Within GGA-PBE, MoTiN₂ in P-3m1 is found to have a bulk modulus of 312 GPa.
Within PET-OMAD-S (machine-learned potential), Si₈Ge₆SnC in Cm is found to have a bulk modulus of 82 GPa.
Within DFT-LDA, ordered PbTe₀.₇₅S₀.₂₅ in Pm-3m is found to have a bulk modulus of 52 GPa.
Within MACE-MPA-0 (machine-learned potential), AlScLuYO₆ in R3 is found to have a bulk modulus of 161 GPa.
Co₂Hf₂Mg₃Ba₂ in P2/m was studied in PET-OMat-S (machine-learned potential), where its bulk modulus equals 40 GPa.
Within PBE+D3(BJ), TaHfSe₄ in C2/m is found to have a bulk modulus of 42 GPa.
ordered Ba₀.₇₅Sr₀.₂₅FCl in I4mm was studied in GGA-PBE, where its bulk modulus equals 42 GPa.
Within PET-MAD-S 1.6 (machine-learned potential), SnBa₂As₂ in Cmc2₁ is found to have a bulk modulus of 35 GPa.
Within GGA-PBEsol, NiFeMn in P3m1 is found to have a bulk modulus of 280 GPa.
Within GGA-PBE, InGa2Al2Sb5 in Imm2 is found to have a bulk modulus of 46 GPa.
Within MACE-MPA-0 (machine-learned potential), xenotime-type ScAsO₄ is found to have a bulk modulus of 140 GPa.
Within GFN1-xTB (tight binding), Si₅CGe₄ in I-4m2 is found to have a bulk modulus of 95 GPa.
GaLiS₂ in P-3m1 was studied in GGA-PBEsol, where its bulk modulus equals 64 GPa.
Within EAM (force field), Pd2Ni3 in C2/m is found to have a bulk modulus of 150 GPa.
Within PET-OMat-S (machine-learned potential), Ni₂RuSi₆ in I4/mmm is found to have a bulk modulus of 155 GPa.
Within SevenNet-l3i5 (machine-learned potential), PtTiSi₂ in Pmn2₁ is found to have a bulk modulus of 152 GPa.
Within PET-OMat-S (machine-learned potential), AlScBr₅Cl in P1 is found to have a bulk modulus of 24 GPa.
Within MACE-MPA-0+D3(BJ) (machine-learned potential), Bi2Sb2Se3Te3 in C2/m is found to have a bulk modulus of 33 GPa.
Within MACE-MPA-0 (machine-learned potential), LuYB8 in Pmc21 is found to have a bulk modulus of 190 GPa.
Within EAM (force field), AgCu₃Co₄ in P-6m2 is found to have a bulk modulus of 136 GPa.
ordered Hf₀.₅Zr₀.₅Ge₀.₅Si₀.₅O₄ in I-4 was studied in SevenNet-l3i5+D3(BJ) (machine-learned potential), where its bulk modulus equals 231 GPa.
ordered SnSi₀.₅Ge₁.₅N₄ in Pm was studied in GGA-PBEsol, where its bulk modulus equals 122 GPa.
Within SevenNet-l3i5+D3(BJ) (machine-learned potential), ordered Sn₀.₂₅Ge₀.₂₅Si₀.₅O₂ in P1 is found to have a bulk modulus of 22 GPa.
ordered W₀.₅Mo₀.₅SeS in P3m1 was studied in GFN1-xTB (tight binding), where its bulk modulus equals 56 GPa.
Y₂O₃ in R-3c was studied in r2SCAN meta-GGA, where its bulk modulus equals 148 GPa. Experimentally, Y2O3 (Ia-3) has a bulk modulus of 149.5 GPa (single crystal, Brillouin scattering).
ordered Mg₀.₈Zn₀.₂O in Immm was studied in rigid-ion Morse (force field), where its bulk modulus equals 172 GPa.
Within GGA-PBE, ordered Al₀.₂₅In₀.₇₅Sb₀.₅As₀.₅ in Cmm2 is found to have a bulk modulus of 45 GPa.
ordered Pb₂AlTa₀.₅Nb₀.₅O₆ in I4/mmm was studied in SevenNet-l3i5 (machine-learned potential), where its bulk modulus equals 168 GPa.
Within GGA-PBEsol, Al₂V₃TiC₂ in P3m1 is found to have a bulk modulus of 174 GPa.
Within PET-OMat-S+D3(BJ) (machine-learned potential), BiSbS₂Br₂ in Pmn2₁ is found to have a bulk modulus of 25 GPa.
Au₂NiPd in P4/mmm was studied in GGA-PBE, where its bulk modulus equals 156 GPa.
Within PET-OMAD-S+D3(BJ) (machine-learned potential), Al3GaTe2SeS in P3m1 is found to have a bulk modulus of 33 GPa.